{"compound": "SrCd2ZnSe4", "space_group": "#82", "method": "r2SCAN+rVV10", "theoretical VBM–CBM gap [eV]": 1.58}
{"compound": "Co2NbGa", "space_group": "#216", "method": "r2SCAN, with independent particles", "k_film(365 nm)": 2.99, "real part of the film's complex refractive index at 365 nm": 2.63}
{"compound": "CaMg4Ag2", "space_group": "#139", "method": "r²SCAN", "volume per atom [Å³/atom]": 21.7}
{"compound": "C4N6", "space_group": "#64", "method": "r²SCAN", "D_calc [g/cm3]": 1.49, "signed distance to the hull of all other phases (positive above) [meV/atom]": 716, "energy of cohesion [eV per atom]": 5.21}
{"compound": "WB4", "space_group": "P63/mmc", "method": "r2SCAN, from the Fermi surface", "⟨ħω_p⟩ [eV]": 3.33}
{"compound": "Ti5ZnGa3", "space_group": "#193", "method": "r²SCAN", "maximum atomic magnetic moment μ_max [Bohr magnetons]": 0.51, "saturation magnetisation μ_0M_s [T]": 0.00, "absolute value of the spin polarization at EF [%]": 0.00, "magnetic energy difference ΔE = E_other − EFM (lowest-energy other order) [meV per magnetic atom]": -5}
{"compound": "BiTi8O7", "space_group": "#65", "method": "r²SCAN", "volume per atom [Å³/atom]": 12.4}
{"compound": "AgZn2GaSe4", "space_group": "#121", "method": "an optimally tuned hybrid (PBE-based)", "tuned short-range Fock exchange fraction α [%]": 32.8, "spread of the Wannier function used for tuning [Å²]": 2.39}
{"compound": "orthorhombic barium vanadium trisulfide", "space_group": "#36", "system": "(110)-oriented surface", "method": "r²SCAN", "surface energy [J/m2]": 0.32}
{"compound": "Sm3AlS6", "space_group": "Cmc21", "method": "r²SCAN", "static dielectric constant κ": 12.5}
{"compound": "Al6WO12", "space_group": "#148", "method": "r²SCAN", "modulus of rigidity [GPa]": 124, "Young's modulus E [GPa]": 317}
{"compound": "GeAs4Se7", "space_group": "#164", "method": "HSE06", "n-type Fermi surface complexity factor Nv*K* from HSE06": 1, "HSE06 electron effective mass along the lightest direction [m₀]": 0.16, "me* (HSE06, heaviest direction) [m₀]": 0.80, "minimum vertical separation between the two lowest conduction bands near the CBM (HSE06) [eV]": 0.21, "assured electron complexity factor (HSE06)": 1, "assured HSE06 electron DOS effective mass [m₀]": 0.21}
{"compound": "Sc2Co", "space_group": "#140", "method": "r²SCAN", "volume per atom [Å³/atom]": 18.7, "expt.": "volume = 19.04 Å³/atom (diffraction)"}
{"compound": "La4O4S3", "space_group": "Amm2", "method": "at 0 K, r2SCAN+rVV10", "largest clamped electro-optic coefficient [pm/V]": 2.44, "max. n³r^S [pm/V]": 40.9, "n³r^S/ε in the optimum orientation (ε ∥ applied field) [pm/V]": 3.34}
{"compound": "wolframite-type ScTaO4", "space_group": "P2/c", "system": "carriers: electrons", "method": "HSE06 with spin-orbit coupling where it matters, over all directions", "electron band mass [m₀]": 2.37}
{"compound": "Ge3Te4", "space_group": "#166", "system": "no spin", "method": "r2SCAN+rVV10", "D_calc [g/cm3]": 6.35, "energy of cohesion [eV per atom]": 3.20, "D(EF) [per eV per atom]": 0.589}
{"compound": "Zn3TeSe2", "space_group": "Cc", "system": "(22-1) surface", "method": "r²SCAN", "surface energy [J/m2]": 0.50}
{"compound": "Zn4OTe3", "space_group": "#215", "method": "HSE06", "HSE06 BTE lattice thermal conductivity κL in the best-conducting direction at 300 K [W m⁻¹ K⁻¹]": 3.03}
{"compound": "Hf6Sn2As", "space_group": "#189", "method": "r2SCAN, with independent particles", "k_film(365 nm)": 2.27, "real part of the film's complex refractive index at 365 nm": 2.67}
{"compound": "Ag5Al3", "space_group": "#38", "method": "r²SCAN", "average interband ε2 from 800 to 2500 nm": 28.2, "average C_abs/V of a small sphere in water (λ = 700–1350 nm) [μm² per μm³]": 5.2, "average C_abs/V of a small sphere in water (λ = 400–700 nm) [μm² per μm³]": 13.2}
{"compound": "CaCu2O2", "space_group": "#141", "method": "r2SCAN+rVV10", "formation energy from the elements [eV per atom]": -1.56}
{"compound": "Li2SrBi2", "space_group": "#129", "system": "(111)-oriented surface", "method": "r2SCAN+rVV10", "surface energy [J/m2]": 0.65}
{"compound": "Li2SrSiTe4", "space_group": "#121", "system": "temperature: 300, mass of: Li, mass: 1.0", "method": "Boltzmann equation in r2SCAN, with Li's mass set to 1", "off-diagonal share of the phonon thermal conductivity at 300 K from r2SCAN Boltzmann transport with one atomic species assigned a different mass [%]": 5.61, "r2SCAN BTE 4ph share of heat-carrying phonon scattering at T = 300 K with mass substitution on one element [%]": 13.6, "mean free path above which phonons carry half of the heat at 300 K (Boltzmann transport equation, r²SCAN, altered mass for one element) [nm]": 15.3, "BTE-calculated LTC along the a axis at 300 K using r2SCAN with one element assigned a different mass [W m⁻¹ K⁻¹]": 1.58, "κl,b (300 K, BTE, r2SCAN, mass substitution on one element) [W m⁻¹ K⁻¹]": 1.58, "phonon thermal conductivity in the c direction at 300 K from the BTE with r2SCAN force constants and one element assigned a different mass [W m⁻¹ K⁻¹]": 1.12}
{"compound": "Sr3Ta2O7", "space_group": "I4/mmm", "method": "r2SCAN, from the optical spectrum", "Drude plasma frequency [eV]": 3.61}